Simulation summary

Task: estimate the HSE06+D3 result for CAuClSe (space group Cmcm) (-0.5% (010) biaxial strain).
Answer: V/N 29 Å³ per atom

Task: estimate the r²SCAN result for CrRh4 (space group I4/m).
Answer: V/N 14 Å³ per atom

Q: What does PBEsol give for MgHg2ZnTe4 (space group Pmm2) (under uniaxial strain of -3% in the [001] direction)?
A: The V/N is 32 Å³ per atom.

Q: What does MS-PBEl give for FePdMn2N (space group P4/mmm) (remark: doubtful)?
A: The V/N is 12 Å³ per atom.

Task: estimate the MACE-MPA-0 (machine-learned potential) result for B2 ruthenium monoaluminide.
Answer: V/N 14 Å³ per atom
When it is measured, the volume is 13.39 Å³/atom (diffraction).

Q: What does r2SCAN+D3(BJ) give for TiNb3O8 (space group P-3m1)?
A: The V/N is 12 Å³ per atom.

Q: What does MS1 give for Ag2MnI6 (space group Fm-3m)?
A: The V/N is 36 Å³ per atom.

Q: What does HSE06 give for SnGe2C3Si2 (space group P1)?
A: The V/N is 14 Å³ per atom.

Task: estimate the rVV10 result for Ga2In2Se3Te3 (space group P2/m).
Answer: V/N 28 Å³ per atom

Task: estimate the r²SCAN result for Zr8OsRu (space group P-1) (under uniaxial strain of +1.6% in the [001] direction).
Answer: V/N 21 Å³ per atom

Q: What does MACE-MPA-0 (machine-learned potential) give for Al4Pb (space group P-3m1)?
A: The V/N is 21 Å³ per atom.

Q: What does r2SCAN+D3(BJ) give for C8H7PO2 (space group P2_1)?
A: The V/N is 11 Å³ per atom.

Q: What does SevenNet-l3i5 (machine-learned potential) give for Sc2W2BC2 (space group P1) (+0.8% (001) biaxial strain)?
A: The V/N is 14 Å³ per atom.

Q: What does PET-MAD-S 1.6+D3(BJ) (machine-learned potential) give for AsCl3 (space group R-3) (at 4 GPa)?
A: The V/N is 23 Å³ per atom.

Task: estimate the PBEsol result for rock-salt RbF (space group Fm-3m) (-1% uniaxial strain along [110]).
Answer: V/N 22 Å³ per atom
As measured, unstrained RbF (Fm-3m) has a volume of 22.43 Å³/atom (diffraction).

Q: What does PET-OMat-S (machine-learned potential) give for spinel Ge2SiN4 (-1.5% (001) biaxial strain)?
A: The V/N is 9 Å³ per atom.

Q: What does r²SCAN give for Ta4N3 (space group I4/mmm)?
A: The V/N is 12 Å³ per atom.

Q: What does PBEsol give for Ni3AgSn2Sb (space group Cm) (+1.5% (100) biaxial strain)?
A: The V/N is 17 Å³ per atom.

Q: What does rVV10 give for C5H5NS3 (space group P-1)?
A: The V/N is 12 Å³ per atom.

Task: estimate the r²SCAN result for CdHg3Sn2Si2P8 (space group C2).
Answer: V/N 23 Å³ per atom

Task: estimate the r²SCAN result for Rb2MnF6 (space group P63mc) (spins ferromagnetic).
Answer: V/N 16 Å³ per atom
When Rb2MnF6 (P63mc) is measured, the volume is 15.67 Å³/atom (diffraction).

Q: What does HSE06 give for ZnCdHg4S2Se4 (space group Cm)?
A: The V/N is 27 Å³ per atom.

Task: estimate the AM05 result for Co3Ni (space group R-3m) (-1.5% (0001) biaxial strain).
Answer: V/N 10 Å³ per atom

Task: estimate the PBEsol result for InGaAl5Sb7 (space group R3m).
Answer: V/N 30 Å³ per atom